First-principles data

Formula; Space group; Case; Method; Remark; Result; measured
Cu2PbO2; C2/c; -; an optimally tuned hybrid with spin-orbit coupling; -; calculated band gap 1.70 eV; band gap = 1.7 eV (powder, optical measurement)
MoLa2LiO6; P21/c; -; r²SCANh; -; mean atomic volume 12.5 A^3/atom; volume = 12.54 Å³/atom (295 K, diffraction)
Ba3Ta5O15; P4/mbm; -; r²SCAN; -; net magnetic moment μ 0.00 μ_B/atom; -
La2Si3O9; P63/m; -; r²SCAN; -; mean atomic volume 14.5 A^3/atom; -
Pd3Se4(001) surface; C2/m; -; RPBE; -; work function Φ 5.13 eV; -
Pd5Gd3; Cmcm; -; r²SCAN; -; "mass density 10.39 g/cm3; formation energy ΔEcp relative to the most competing phases -9 meV per atom; E_coh per atom 4.94 eV per atom; Fermi-level density of states 0.37 per eV per atom"; -
Hf3Te4; P63/m; -; r²SCAN+rVV10; -; mean atomic volume 28.8 A^3/atom; -
Pt3S4; R-3m; -; r²SCAN+rVV10; -; bulk elastic modulus 68 GPa; -
GaAlSb2; R3m; -; r²SCAN; -; "mass density 4.84 g/cm3; formation energy ΔEcp relative to the most competing phases 2 meV per atom; E_coh per atom 3.13 eV per atom"; -
Ba3V4O13; C2/c; (100) surface; r²SCAN+U; -; "adsorption energy for H2O bound to a cationic metal or metalloid centre -0.84 eV; adsorption energy for NH3 bound to a cationic metal or metalloid centre -0.59 eV; relative energy of adsorption ΔEad(H2O) − ΔEad(NH3) at a surface metal or metalloid ion -0.25 eV"; -
RhTa2H2; I4/mmm; -; PBEsol; -; calculated band gap 0.00 eV; -
Sb2AsS2; C2/m; (20-1) surface; r²SCAN+rVV10; -; ionization energy 4.51 eV; -
Mn5GeSi2; Amm2; interstitial Be; r²SCAN; -; "Be–host binding energy for a single guest atom -0.70 eV; change in cell volume induced by one extra beryllium atom 2.7 Å3; M_tot(host cell + one Be atom) − M_tot(host cell) -2.01 Bohr magnetons"; -
In2Li2SiSe6(11-1) surface; Cc; -; r²SCAN; may be polar; surface energy per unit area 0.35 J m-2; -
Hf2CaP3; P-3m1; -; r²SCAN; -; "mass density 6.86 g/cm3; formation energy ΔEcp relative to the most competing phases -1 meV per atom; E_coh per atom 5.61 eV per atom; Fermi-level density of states 0.23 per eV per atom"; -
CaAlO4B; Ccc2; -; r²SCAN; -; electronic contribution to the dielectric constant from r2SCAN 2.55; -
RuMn3; Cmcm; -; r²SCAN; -; net magnetic moment μ 0.97 μ_B/atom; -
GaMgAgTe3; Cm; -; the study of doping limits (r²SCAN+rVV10, against HSE06's band edges); -; "n-type doping limit below the CBM 0.33 eV; p-type pinning energy relative to the VBM 0.02 eV"; -
FeGe8As7Te20; Cm; -; r²SCAN+rVV10; -; "maximum on-site magnetic moment 2.09 Bohr magnetons; μ_0M_s 0.01 T"; -
Ge5Te6; R-3m; -; HSE06; -; calculated band gap 0.00 eV; -
In2AsTe3; Immm; (103) surface; RPBE; -; work function Φ 4.21 eV; -
SrAu2Se2; I41/amd; -; r²SCAN; with spin-orbit coupling; formation energy ΔEcp relative to the most competing phases 53 meV per atom; -
Zr6P2O; C2/m; -; r²SCAN; -; ΔHf -1.44 eV per atom; -
V5Ba5O14; P-3m1; neutral O vacancy; r²SCAN; -; vacancy-induced change in total magnetic moment 0.00 Bohr magnetons; -
GaSc3O6; R-3; -; TASK; -; calculated Eg,dir^TASK − Eg,fund^TASK 0.08 eV; -
Ge3Si13(111) surface; P1; -; r²SCAN; may be polar; surface energy per unit area 1.51 J m-2; -
Nb4In3Bi8SbO28; P2/m; -; HSE06; -; "calculated SOC-corrected band gap 1.25 eV; mass density 7.95 g/cm3"; -
AgAsF7; Pnma; -; r²SCAN+rVV10; -; mean atomic volume 14.1 A^3/atom; volume = 14.36 Å³/atom (diffraction)
Sn3Au5La2(001) surface; P-4m2; slab: large; r²SCAN; -; ΔE_COOH* (r2SCAN) -0.20 eV; -
InCa(110) surface; Pm-3m; -; r²SCAN; on (110), nearest to In; dissociative chemisorption energy of H2 with fragments on neighbouring sites at the r²SCAN level -0.62 eV; -
LuLaO2; R-3m; -; r²SCAN; -; "mass density 9.54 g/cm3; formation energy ΔEcp relative to the most competing phases 65 meV per atom; E_coh per atom 6.61 eV per atom; Fermi-level density of states 0.16 per eV per atom"; -
MgPt7S8O32; P-1; -; r²SCAN; -; "mass density 5.15 g/cm3; formation energy ΔEcp relative to the most competing phases 44 meV per atom; E_coh per atom 4.34 eV per atom"; -